We ran rVV10 on GeSSe (space group P2$_{1}$/c, no. 14) and found that its average electron effective mass is 0.60 m₀.
When epsilon-Ag$_{3}$Sn is calculated with SCAN+rVV10, the N(E) within ~0.2 eV of E$_{F}$ is 0.247 states/eV per atom.
We ran PBEsol on KRb3H4Po4 (space group Imm2) and found that its mean atomic volume is 31.9 Å³/atom.
When AgAu$_{2}$Zn (space group C2/m, no. 12) is calculated with PBEsol, the lattice parameter a is 9.421 Å, the cell length b is 3.610 Å, the lattice parameter c is 4.244 Å, the mass per unit volume is 14.57 g cm⁻³, the mean nearest-neighbor separation is 2.691 Å and the lattice parameter β (conventional cell) is 116.4 deg.
When CdO$_{4}$Rb$_{2}$Zn$_{2}$ (space group C2/m, no. 12) is calculated with TPSS, the average electron effective mass is 0.32 m₀.
When Al$_{5}$As$_{2}$Sb$_{3}$ (space group R3m, no. 160) is calculated with HSE06, the calculated bandgap is 1.11 eV.
We ran r2SCAN on TeZn (space group R3m, no. 160) (remark: without LO-TO splitting) and found that its top zone-centre optical mode is 198 cm-1. Experimentally, TeZn (zinc blende, F-43m) has a highest zone-centre phonon of 177 cm⁻¹ (single crystal, 300 K, off-resonance Raman).
We ran SCAN on Br$_{6}$PdRa (space group R$\bar{3}$m, no. 166) (remark: doubtful: it includes the strain energy of another functional's geometry) and found that its enthalpy of formation is -1.25 eV atom⁻¹.
When BiO$_{8}$SbY$_{2}$ (space group Cmmm, no. 65) is calculated with r2SCAN (remark: without LO-TO splitting), the top zone-centre optical mode is 729 cm-1.
We ran HSE06 on La2ZrScGe2 (space group Immm) (at 8 GPa) and found that its mean atomic volume is 23.3 Å³/atom.
When CGe$_{3}$ (space group P$\bar{4}$m2, no. 115) is calculated with r2SCAN, the mass per unit volume is 5.640 g cm⁻³, the mean nearest-neighbor separation is 2.166 Å, the lattice parameter a is 3.604 Å, the lattice parameter c is 5.213 Å and the average C-site bond length (4 nearest neighbors) is 2.102 Å.
We ran MACE-MPA-0 (machine-learned potential) on Sr4In6O12Te (space group I-43m) and found that its mean atomic volume is 24.1 Å³/atom.
We ran PBEsol on L12 Ir$_{3}$Nb (+1.5% biaxial strain in the (001) plane) (remark: without LO-TO splitting) and found that its top zone-centre optical mode is 165 cm-1.
We ran HSE06 on CaAg5Si (space group P4/mmm) and found that its calculated bandgap is 0.00 eV.
We ran HSE12 on Cd$_{4}$GeO$_{8}$Sn (space group C2/m, no. 12) (+0.5% biaxial strain in the (010) plane) and found that its calculated minimum direct band gap is 2.380 eV, its E$_{strained}$ − E$_{unstrained}$ is 0.460 meV/atom and its average of the two in-plane principal stresses (tension taken as positive) is 1.117 GPa.
We ran PBEsol on As$_{2}$W (space group P6$_{3}$/mmc, no. 194) and found that its lowest q = 0 optical phonon frequency ν$_{opt}$ (minus sign if imaginary) is 47.08 cm-1.
We ran PBEsol on BiCuOSe (space group P4/nmm, no. 129) (+0.75% biaxial strain in the (001) plane) and found that its E$_{strained}$ − E$_{unstrained}$ is 0.820 meV/atom and its average of the two in-plane principal stresses (tension taken as positive) is 1.027 GPa.
When GaHS (space group P1, no. 1) is calculated with HSE06+D3(BJ), the calculated bandgap is 3.09 eV.
When C$_{2}$InSbV$_{4}$ (space group P$\bar{6}$m2, no. 187) is calculated with LDA, the enthalpy of formation is -0.40 eV atom⁻¹.
We ran PBEsol on Ca2In3GaTe8 (space group Pm) (+3.6% biaxial strain in the (010) plane) (remark: without LO-TO splitting) and found that its top zone-centre optical mode is 202 cm-1.
When 2H-Se$_{2}$Ta (-1.6% uniaxial strain along [1-100]) is calculated with rVV10, the calculated bandgap is 0.00 eV. Experimentally, unstrained Se2Ta (2H, P63/mmc) has a band gap of 0 eV (a metal, no gap).
When CaMg$_{7}$Se$_{8}$ (space group F$\bar{4}$3m, no. 216) is calculated with r2SCAN, the average electron effective mass is 0.22 m₀.
When Cu$_{3}$Zr$_{2}$ (space group P4/nmm, no. 129) is calculated with r2SCAN, the mean atomic volume is 16.1 Å³/atom.
When GaInS$_{3}$ (space group Cmc2$_{1}$, no. 36) (-1% uniaxial strain along [100]) is calculated with r²SCAN+D3(BJ) (remark: without LO-TO splitting), the top zone-centre optical mode is 394 cm-1.
We ran r2SCAN on AlAs$_{4}$BGa$_{2}$ (space group P3m1, no. 156) and found that its enthalpy of formation is -0.24 eV atom⁻¹.
We ran PBEsol on Cu$_{2}$NiO$_{4}$Si (space group P2/m, no. 10) (+1.6% uniaxial strain along [001], other dimensions held) and found that its calculated bandgap is 0.71 eV.
When Cd$_{3}$MgS$_{4}$ (space group P$\bar{4}$3m, no. 215) (-2.4% biaxial strain in the (001) plane, other dimensions held) is calculated with HSE06 (remark: without LO-TO splitting), the top zone-centre optical mode is 361 cm-1.
We ran HSE06 on C$_{3}$Hf$_{2}$Zr (space group I4/mmm, no. 139) and found that its calculated bandgap is 0.00 eV.
When Sc2InYN4 (space group R3m) is calculated with GW (G₀W₀@r²SCAN), the calculated bandgap is 1.62 eV.
We ran r2SCAN on Ti4GaSi (space group I422) and found that its mean atomic volume is 15.9 Å³/atom.
We ran HSE06 on Mo$_{2}$Ta (space group Cmcm, no. 63) and found that its mean atomic volume is 16.2 Å³/atom.
We ran rVV10 on In3Al2P5 (space group I-4m2) and found that its calculated bandgap is 1.00 eV. As measured, In3Al2P5 (alloy, P63mc) has a band gap of 2.23 eV (nanostructure, 300 K, photoluminescence).